We ran revTPSS on TiRhCoPb (F-43m) (remark: not the ground state) and found that its theoretical E_gap is 0.0 eV. We ran DFT-HSE06 on MnAuCoGe (F-43m) and found that its theoretical E_gap is 0.0 eV. We ran DFT-r2SCAN on Pt6Ga8Si (R-3, No. 148) and found that its theoretical E_gap is 0.0 eV. We ran rev-vdW-DF2 on Sn2PtS3Se3 (P3m1) (remark: doubtful: the gap is so narrow that the bands may be crossed or inverted) and found that its theoretical E_gap is 0.0 eV. When pilsenite (Bi4Te3) is calculated with DFT-HSE06, the theoretical E_gap is 0.0 eV. When ordered Co2Si0.5Ge0.5 (Pmc21, No. 26) is calculated with PBEsol+DMFT, the theoretical E_gap is 0.0 eV. We ran r2SCAN-L on Cu3AsS3Se (Cm) and found that its theoretical E_gap is 0.0 eV. We ran DFT-HSE06 on Ti8NiHg3 (P4/mmm, No. 123) and found that its theoretical E_gap is 0.0 eV. When Mo4Cu3O12 (Im-3, No. 204) is calculated with DFT-HSE06, the theoretical E_gap is 0.0 eV. We ran DFT-HSE06 on ZnAl4As4S (R3m, No. 160) (-3.6% isotropic strain within the (0001) plane) and found that its theoretical E_gap is 1.7 eV. When Hf5ZrSe8 (P1) (+1% uniaxial strain along [001]) is calculated with DFT-HSE06, the theoretical E_gap is 0.0 eV. We ran r2SCAN0 on GeSi2 (P-3m1, No. 164) and found that its theoretical E_gap is 1.5 eV. When CeCu2BiO2Se2 (P4mm, No. 99) is calculated with DFT-r2SCAN, the theoretical E_gap is 0.0 eV. When KZn4As3 (P4/mmm, No. 123) is calculated with B1WC, the theoretical E_gap is 0.8 eV. When Mo3Se4 (R-3m, No. 166) is calculated with DFT (LDA) (remark: not the ground state), the theoretical E_gap is 0.0 eV. In experiments on Mo3Se4 (Chevrel phase, R-3), the band gap is 0 eV (a metal, no gap). When Nb2Mn (P-3m1) is calculated with DFT-HSE06, the theoretical E_gap is 0.0 eV. When MgTaAu6 (P4/mmm, No. 123) (under biaxial strain of +2.4% in the (100) plane, other dimensions fixed) is calculated with DFT-HSE06, the theoretical E_gap is 0.0 eV. When Zr2I4BrCl (Pm, No. 6) is calculated with HSE12s, the theoretical E_gap is 0.8 eV. We ran DFT-HSE06 on FeRh4AuGa2 (P4/mmm, No. 123) (-3% isotropic strain within the (001) plane) and found that its theoretical E_gap is 0.0 eV. When silver metasilicate (Ag2SiO3) (P212121, No. 19) is calculated with r2SCANh, the theoretical E_gap is 1.8 eV. We ran PBEsol0 on ZrPt2S4Se2 (P3m1, No. 156) and found that its theoretical E_gap is 1.4 eV. We ran evGW0@r2SCAN on Rb2Pb2AsP (R3m, No. 160) (in the Cs2Pb2AsP lattice) and found that its theoretical E_gap is 0.4 eV. We ran DFT-HSE06 on AgCuS (Cmcm) and found that its theoretical E_gap is 0.7 eV. Experimentally, AgCuS (room-temperature orthorhombic (beta), Cmc21) has a band gap of 1.25 eV (powder, 300 K, diffuse reflectance). We ran DFT-HSE06 on Ta2V2CrRh (P2/m, No. 10) and found that its theoretical E_gap is 0.0 eV.